Calculated properties

When the (001) facet of AgCuF3 [Pnma, no. 62] (5.5 Å film) is calculated with PBEsol (remark: doubtful), the net magnetization is 0.00 μB/atom.

We ran vdW-DF2 on a sheet of SiP [R-3m] (2 layers) and found that its calculated minimum direct band gap is 2.196 eV. In experiments on bulk SiP (Cmc21), the band gap is 1.71 eV.

When AlB2-type VB2 [P6/mmm] is calculated with r2SCAN+D3(BJ)-ATM, the calculated energy gap is 0.00 eV. When VB2 (P6/mmm) is measured, the band gap is 0 eV (a metal, no gap).

We ran r2SCAN on neutral antisite arsenic on the rhodium sublattice (4-fold site) in SrRh6SbAs3 [P-6m2, no. 187] (33-atom cell) and found that its DOS near EF (about ±0.4 eV) is 0.482 states/eV per atom.

We ran PBEsol on ScNbP [Pnma, no. 62] and found that its heat of formation is -1.14 eV atom⁻¹.

We ran HSE06 on Ni4GeSi [Pmn21, no. 31] and found that its DOS near EF (about ±0.4 eV) is 0.274 states/eV per atom.

When PdSnS [P213, no. 198] is calculated with r2SCAN (remark: doubtful: the gap is so narrow that the bands may be inverted), the harmonic average of the effective mass of holes over crystal directions is 0.403 m_e.

We ran optB88-vdW on the (100) facet of MgZnSe2 [Pna21, no. 33] (10.6 Å film) and found that its EA is 3.80 eV.

We ran PBEsol on neutral antisite tantalum on the aluminum sublattice (next to 6 Al and 6 Ta) in ZrTa3Al2C2 [P3m1, no. 156] (32-atom cell, from the pure elements) and found that its defect formation energy is 1.34 eV.

We ran PBEsol on the (11-20) surface of MgCd3Se3Te [P3m1] (8.7 Å film) and found that its specific surface energy is 0.29 J/m2.

When neutral interstitial cadmium in K2CdSn [Cmcm, no. 63] (32-atom cell) is calculated with HSE12s (remark: doubtful), the calculated largest spacing between adjacent energy levels near the Fermi level is 0.222 eV and the calculated HOMO-LUMO energy gap ΔEHL is 0.222 eV.

When Ru7Ge2Si5 [P4/mmm, no. 123] is calculated with TASK, the DOS near EF (about ±0.4 eV) is 0.163 states/eV per atom.